Compound; Space group; Case; Method; Remark; Result; experimental value
B20 NiSi; -; -; WC; without LO-TO splitting; highest zone-center phonon 393 cm-1; NiSi (Pnma): highest zone-centre phonon = 398 cm⁻¹ (film, Raman scattering at room temperature)
HfSnO4; C2/c; biaxially strained by +1.5% in the (100) plane; HSE06+BSE; -; refractive index at 589 nm with excitons 2.209; -
AgCuZnGeTe4; I-4; biaxially strained by +0.75% in the (001) plane; r²SCAN-L; -; density of states within about 0.2 eV of the Fermi level 0.090 states/eV per atom; -
Ba2CaS3; Immm; same cell size and shape as Ba2SrS3; GGA-PBEsol; -; static dielectric constant 30.4; -
CsCdSb; P4/nmm; -; GGA-PBEsol; -; "elastic constant C33 25.40 GPa; elastic constant C44 6.46 GPa; Poisson's ratio (Hill average) 0.267; longitudinal speed of sound in a polycrystal 2.385 km/s; transverse speed of sound in a polycrystal 1.345 km/s; elastic Debye temperature 135.8 K"; -
CdZnSSe; P-6m2; -; GGA-PBEsol; without LO-TO splitting; highest zone-center phonon 250 cm-1; -
F; Fmmm; at 2 gigapascals; r²SCAN+D3(BJ); -; lowest optical phonon at the zone centre (negative if imaginary) -80.76 cm⁻¹; -
α-WO3; P4/ncc; biaxially strained by +2% in the (001) plane; r²SCAN; -; volume 14.0 Å³/atom; unstrained WO3 (P4/ncc): volume = 13.74 Å³/atom (diffraction)